First-principles data

fluorite-type nickel disilicide(111), film thickness 12.4 Å by DFT-PBE => density of states within about 0.2 eV of the Fermi level 0.309 states/eV per atom
cubic Laves phase MgCu2, neutral magnesium antisite on the copper site (Mg_Cu), 24-site supercell by DFT-PBEsol => density of states within about 0.4 eV of the Fermi level 0.382 states/eV per atom
In2SeS (R3m), sheet, 4 layers by r²SCAN+rVV10 (remark: doubtful) => ionization energy 5.67 eV
NiCu, (101)-oriented film, approximately 8 Å thick, {111} in cubic notation, with aluminum replacing the outermost copper by DFT (LDA) => work function 5.00 eV
InGaSSe (No. 160), 2D slab, thickness of 4 layers by PBE+D3(BJ) (remark: doubtful) => electron affinity 4.04 eV
ordered Hf0.5Ti0.5O2 (No. 26), titanium-site scandium (Sc_Ti), 1/4 substitution by PBE0 => theoretical widest gap near the Fermi level 3.852 eV, theoretical gap between filled and empty levels 1.285 eV, net spin moment of the cell 1 μB, largest spin moment on one atom 0.457 μB; vs experiment: Hf0.5Ti0.5O2 (orthorhombic, Pbcn): optical gap = 3.42 eV (film, as deposited, indirect allowed transition, XPS Hf:Ti 0.48:0.52, optical absorption)
CaGa (Cmcm), (100) surface, 3.9 Å film by DFT-PBEsol => density of states within about 0.2 eV of the Fermi level 0.504 states/eV per atom
rock-salt tantalum carbide(001), film thickness 6.7 Å by DFT-PBEsol => theoretical band gap 0.00 eV
Mg2Hg2ZnTe5 (No. 8) by WC => hole mass (harmonic mean over directions) 0.164 m_e
ZrSnTe(100) (No. 129), film thickness 4.1 Å by DFT-PBEsol (remark: doubtful) => density of states within about 0.2 eV of the Fermi level 0.739 states/eV per atom
In4As3Sb (P3m1), (11-20) surface, 11.1 Å film by DFT-r2SCAN => theoretical smallest direct gap 0.860 eV
In5AlAsSb5 (No. 1) by DFT (LDA) => volume 31.8 Å³ per atom
ordered In0.5Ga0.5Te (No. 186), 2D slab, thickness of 3 layers by PBE+D3(BJ) => theoretical smallest direct gap 0.690 eV
sulfur (No. 154) by r²SCAN+D3(BJ) => volume 24.9 Å³ per atom; vs experiment: S (Fddd): volume = 25.76 Å³/atom (298 K, diffraction)
Hf3ZrS8 (P2/m), sheet, 1 layer by HSE06@PBE => theoretical smallest direct gap 2.121 eV
magnesium orthosilicate (No. 55), neutral silicon-site vacancy (V_Si), relative to the pure elements, supercell of 28 atoms by MACE-MPA-0+D3(BJ) (machine-learned potential) => formation energy 13.55 eV